DFT results

| crystal | symmetry | case | method | result | measured |
|---|---|---|---|---|---|
| ZnAt₂ | P3̄m1 | - | HSE06+D3 | calculated direct band gap 2.390 eV | - |
| ilmenite-type calcium stannate | - | +2% biaxial strain in (0001), no Poisson relaxation | r2SCAN+D3(BJ)-ATM | calculated direct band gap 3.664 eV | - |
| YAlN2 | P3m1 | -0.5% biaxial strain in the (10-10) plane | DD-RSH-CAM | calculated direct band gap 3.858 eV | - |
| sodium magnesium phosphate | I4̄ | P = 20 GPa | M08-HX | calculated direct band gap 10.72 eV | - |
| calcium tellurate | P2/c | constrained to the CaWO₄ lattice | evGW0@PBEsol | calculated direct band gap 4.847 eV | - |
| Ag3SiF7 | Cm | +1.5% biaxial strain in the (100) plane | HSE06 | calculated direct band gap 3.249 eV | - |
| Zn₂Ga₃AlO₈ | R3̄m | - | HSE06 | calculated direct band gap 4.881 eV | - |
| ceria (CeO2) | Fm-3m | -1% biaxial strain in the (001) plane | r2SCAN | calculated direct band gap 2.299 eV | unstrained CeO2 (cubic fluorite, Fm-3m): smallest direct gap 3.27 eV (powder, UV-vis absorption) |
| Al₃As₂Sb | I4̄m2 | -4.5% biaxial strain in (001), no Poisson relaxation | DD-r2SCANH | calculated direct band gap 2.092 eV | - |
| B-V2O5 | C2/c | +3% shear strain between [001] and [010] | HSE06 | calculated direct band gap 2.839 eV | unstrained V2O5 (Pmmn): smallest direct gap 2.3 eV (powder, diffuse reflectance) |
| KNa2POS3 | Cm | +4.5% biaxial strain in the (001) plane | r2SCAN | calculated direct band gap 3.596 eV | - |
| Cd2SSe | Pmn21 | - | HSE06 | calculated direct band gap 1.725 eV | - |
| Ti₂N₂O | Cmc2₁ | - | LDA+U | calculated direct band gap 2.205 eV | - |
| AlB₂N₃ | I4̄m2 | - | RS-DDH | calculated direct band gap 5.441 eV | - |
| Nb₂O₂IBr₃ | P1 | - | r2SCAN+rVV10 | calculated direct band gap 1.201 eV | - |
| ZrZnCoAl | F4̄3m | - | HISS | calculated direct band gap 1.316 eV; directional harmonic mean hole mass ⟨1/mh*⟩⁻¹ 0.693 m0 | - |